Computed values

trigonal NbWSSe3 (P3m1, no. 156), +3% equibiaxial strain in (0001) | PBE+D3(BJ) | theoretical band gap: 0.00 eV
rhombohedral Mn3SeO6 (R3, no. 146) | DFT (PBEsol) | theoretical band gap: 0.39 eV
NiZrF6 (Fm-3m) | DFT (PBE) | theoretical band gap: 1.75 eV
trigonal Li6CdIn5 (P3m1, no. 156) | DFT (PBEsol) | theoretical band gap: 0.00 eV
trigonal Cd3S2Te (P3m1, no. 156), -1% equibiaxial strain in (0001) | hybrid DFT (HSE06) | theoretical band gap: 0.51 eV
Si6C5Ge (R3) | HSE06@PBE | theoretical band gap: 2.27 eV
rock-salt AgCl, +2.4% biaxial (111) strain at constant perpendicular cell length | GW (G₀W₀@PBE) | theoretical band gap: 2.32 eV; vs measured: unstrained AgCl (rock salt, Fm-3m): band gap 3.25 eV (indirect)
Au3Cu5O4 (C2) | hybrid DFT (HSE06) | theoretical band gap: 1.60 eV
tetragonal La2AgInSb4 (P-4m2, no. 115), at 3 GPa | DFT (r2SCAN) | theoretical band gap: 0.00 eV
monoclinic MgCdZn4O6 (Cm, no. 8) | DFT (PBEsol) | theoretical band gap: 0.59 eV
trigonal In2S2Se (P-3m1, no. 164) | HSE03 | theoretical band gap: 0.00 eV
SiSn (Cm), +4.5% shear strain between [100] and [010] | PBE0 | theoretical band gap: 0.56 eV
trigonal MoSnS4 (P-3m1, no. 164) | rev-vdW-DF2 | theoretical band gap: 0.00 eV
cubic KNbO3 (Pm-3m, no. 221) | HSE06@PBE | theoretical band gap: 3.42 eV
WMo3Te8 (Pmm2), +2% biaxial strain in the (010) plane, other dimensions held | HSE06@PBE | theoretical band gap: 1.03 eV
wurtzite Si0.5Ge0.5 | hybrid DFT (HSE06) | theoretical band gap: 1.00 eV; vs measured: Si0.5Ge0.5 (alloy, amorphous): optical gap 1.45 eV (film, hydrogenated a-Si,Ge:H, about 50 at.% Ge, glow discharge, Tauc plot)
monoclinic Al2Zr2O7 (C2/m, no. 12), at 8 GPa | HSE06@PBE | theoretical band gap: 5.41 eV
rhombohedral ordered Mg0.5Hg0.5Se0.5Te0.5 (R3m, no. 160) | optB86b-vdW | theoretical band gap: 0.00 eV
Re3Ir5 (Pmm2) | revPBE | theoretical band gap: 0.00 eV
GeSi2N4 (Pm), -1.5% biaxial strain in the (001) plane | HSE06@PBE | theoretical band gap: 5.39 eV
monoclinic ordered Hf0.5Zr0.25Ti0.25O2 (C2/m, no. 12), -2.25% equibiaxial strain in (001) | DFT (PBEsol) | theoretical band gap: 2.48 eV
rhombohedral MgGeN2 (R-3m, no. 166), +2% biaxial (0001) strain at constant perpendicular cell length | vdW-DF-C09 | theoretical band gap: 1.80 eV; vs measured: MgGeN2 (Pna21): band gap 4.28 eV (film, optical transmittance)
trigonal HfSSe (P3m1, no. 156), ε = +2% along [11-20], all other strain components zero | hybrid DFT (HSE06) (remark: doubtful: the step to a band edge, which was taken from another method's bands, may not hold here) | theoretical band gap: 1.32 eV
tetragonal ordered Cd0.2Hg0.8S (I-4m2, no. 119) | r²SCANh | theoretical band gap: 0.43 eV
rhombohedral AgCuCl2 (R-3m, no. 166), at 16 GPa | r²SCANh | theoretical band gap: 1.67 eV
tetragonal ordered SrZr0.5Ti0.5O3 (I4/m, no. 87), uniaxial [110] strain of -1.5% | hybrid DFT (HSE06) | theoretical band gap: 4.17 eV
trigonal ScAlAs2 (P3m1, no. 156), at 4 GPa | GW (G₀W₀@PBEsol) | theoretical band gap: 2.23 eV
tetragonal TiO2 (P42/nmc, no. 137) | GW (G₀W₀@PBE) | theoretical band gap: 3.78 eV; vs measured: TiO2 (phase not stated): band gap 3.0 eV (bulk)
tetragonal ordered Ge0.25Si0.75 (P-4m2, no. 115), +3% equibiaxial strain in (100) | DFT (r2SCAN) | theoretical band gap: 0.36 eV
alpha-PbO | DFT (LDA) | theoretical band gap: 1.00 eV; vs measured: band gap 1.9 eV (litharge (α, tetragonal))
trigonal GeSi3C3Sn (P3m1, no. 156), +3% equibiaxial strain in (0001) | DFT (PBEsol) | theoretical band gap: 0.00 eV
monoclinic ordered ZrGe0.25Si1.75 (C2, no. 5), constrained to the Ti4GeSi7 lattice | DFT (LDA) | theoretical band gap: 0.00 eV